Computed values

Formula  Space group  Theory  Result  experiment
V6O13  C2/m  r2SCAN+rVV10  net magnetic moment 0.21 μB per atom  -
EuPO4  P21/c  rVV10  lattice constant a 6.451 Å; lattice constant b 6.971 Å; lattice constant c 8.144 Å; cell angle β 126.56 degrees  b = 6.862 Å (diffraction, on the paper's own axes)
KAg₂PS₄  I4̄2m  revPBE  formation energy -0.45 eV per atom  -
rock-salt SrSe  Fm-3m  r²SCAN  cohesive energy 4.54 eV per atom  cohesive energy 776 kJ/mol, or 4.02 eV per atom (heats of formation)